First-principles data

According to r2SCAN meta-GGA, AgCuIn₂S₄ [I4̄] has a total magnetic moment per atom of 0.00 μB/atom. According to r2SCAN meta-GGA, Y3InN [Pm-3m] has a total magnetic moment per atom of 0.00 μB/atom. According to r2SCAN meta-GGA, Zr₅Sn₃B [P6₃/mcm] has a total magnetic moment per atom of 0.00 μB/atom. According to HSE06 hybrid DFT, bismuth tungsten oxide [Aea2] has a total magnetic moment per atom of 0.00 μB/atom. According to DFT-LDA, YZr₂N₃ [P3̄m1] has a total magnetic moment per atom of 0.00 μB/atom. At the r2SCAN meta-GGA level, Sc₂CoCuSn₂ [P3m1] shows a total magnetic moment per atom of 0.00 μB/atom. At the r2SCAN meta-GGA level, NiZnGa₄ [I4/mcm] shows a total magnetic moment per atom of 0.00 μB/atom. At the vdW-DF3-opt2 level, La₂PI₂ [P3̄m1] shows a total magnetic moment per atom of 0.00 μB/atom. According to r2SCAN meta-GGA, CaCTeO₅ [Pbca] has a total magnetic moment per atom of 0.00 μB/atom. At the r2SCANh level, Dy₂AlS [Cmcm] (remark: 4f moments left out) shows a total magnetic moment per atom of 0.00 μB/atom. According to r2SCAN meta-GGA, Ni4Al3Si [R3] has a total magnetic moment per atom of 0.00 μB/atom. At the r2SCAN meta-GGA level, CrGeTe3 [R-3] (remark: the magnetic order is undecided) shows a total magnetic moment per atom of 0.60 μB/atom. In the lab, CrGeTe3 (R-3) shows a saturation moment per atom of 0.6 μB (layered van der Waals honeycomb, single crystal, 2 K, isothermal magnetization). At the r2SCAN+rVV10 level, barium tungsten oxide [P2₁/c] shows a total magnetic moment per atom of 0.00 μB/atom. At the r2SCAN meta-GGA level, monoclinic wolframite-type cupric tungstate shows a total magnetic moment per atom of 0.00 μB/atom. At the r2SCAN meta-GGA level, ZrWN2 [Pnma] shows a total magnetic moment per atom of 0.00 μB/atom. At the r2SCANh level, BeCdSi₂As₄ [I4̄] shows a total magnetic moment per atom of 0.00 μB/atom.